HSE06 gives NaBiTi₂O₆ [R3] (uniaxial strain ∥ [0001]: -0.8%) a calculated minimum direct band gap of 4.076 eV. When unstrained Na0.5Bi0.5TiO3 (alloy, R3c) is measured, the optical gap is 3.03 eV (ceramic, UV-visible).
PBE+D3 predicts that Al₃InP₄ [P-43m] has a calculated minimum direct band gap of 1.810 eV.
rSCAN gives Zr2GeSiO8 [I-4] a calculated minimum direct band gap of 4.855 eV.
r²SCAN predicts that Pb₆SeS₂Te₃ [P31m] has a calculated minimum direct band gap of 1.291 eV.
HSEsol gives K2Li2GeSe4 [Fddd] a calculated minimum direct band gap of 2.236 eV.
PBE0@PBE gives GaAlO3 [R3] (on the lattice of InAlO3) a calculated minimum direct band gap of 4.885 eV. Experiment gives GaAlO3 (alloy, R-3c) a band gap of 6.45 eV (film, XPS energy-loss onset).
HSE06@PBE predicts that HfWO₅ [Pmm2] has a calculated minimum direct band gap of 3.187 eV.
GGA-PBEsol predicts that cubic CsPbBr3 [Pm-3m] (+3.6% shear strain between [110] and [001]) has a calculated minimum direct band gap of 1.367 eV.